First-principles data

Formula & Symmetry & Case & Method & Remark & Calculated electronic band gap [eV] & experiment \\
\hline
pyrite-type FeTe$_{2}$ & - & - & DFT-PBEsol & - & 0.00 & FeTe2 (Pnnm): band gap = 0.92 eV (thermal gap) \\
tetragonal Fe$_{2}$As & P4/nmm & under biaxial strain of +0.75% in the (001) plane & DFT-PBE & - & 0.00 & unstrained Fe2As (P4/nmm): band gap = 0 eV (metallic, no gap) \\
Pb4Sn2P2O13 & Imm2 & - & HSE06@PBE & - & 1.99 & - \\
wurtzite ZnTe & P6$_{3}$mc & - & PBE0@PBE & - & 2.92 & ZnTe (P63mc): band gap = 2.3 eV (nanostructure, micro-photoluminescence of single nanowires at room temperature) \\
Nb$_{2}$O$_{5}$ & Pmmn & - & DFT-PBEsol & - & 2.19 & Nb2O5 (orthorhombic, Pbam): band gap = 3.5 eV \\
Sc5AlN6 & C2/m & -2% biaxial strain in the (001) plane & DFT-PBE & doubtful: the gap is so narrow that the bands may be crossed or inverted & 0.12 & - \\
SbVS4 & P3m1 & - & DFT-PBEsol & - & 0.00 & - \\
ZrTe$_{2}$ & - & sheet & DFT-PBE & - & 0.00 & - \\
SnGeSi$_{4}$N$_{8}$ & Pm & - & DFT-PBEsol & - & 2.72 & - \\
ScInAl2N4 & Pm & - & DFT-HSE06 & - & 3.45 & - \\
Sc6CoTe2 & P-62m & -1.5% uniaxial strain along [0001], other dimensions held & DFT-PBE & - & 0.00 & - \\
ZrS$_{2}$ & Fd$\bar{3}$m & - & WC & - & 0.29 & ZrS2 (1T octahedral layered, P-3m1): band gap = 1.68 eV \\
Y$_{2}$CuGa$_{8}$ & P4/mmm & ε_[100] = +0.5%, uniaxial & DFT-r2SCAN & - & 0.00 & - \\
PbBi2SnO6 & R32 & at 5 GPa & PBE0@PBE & - & 2.15 & - \\
VW4Si10 & I4/mmm & - & DFT (LDA) & - & 0.00 & - \\
ScGa$_{2}$AlSe$_{6}$ & Cm & at a pressure of 3 GPa & DFT-PBE & - & 0.69 & - \\